At the HSE level, the (110) facet of yttrium orthotantalate (YTaO4) (I4_1md, tetragonal) (12.2 Å film) shows an ionization potential (IP) of 8.06 eV.
Experimentally, La3Ta2N6 (I4/mmm) has a volume of 15.38 Å³/atom (293 K, diffraction). According to GGA-PBEsol, La3Ta2N6 (I4/mmm) has a cell volume per atom of 14.9 Å3/atom.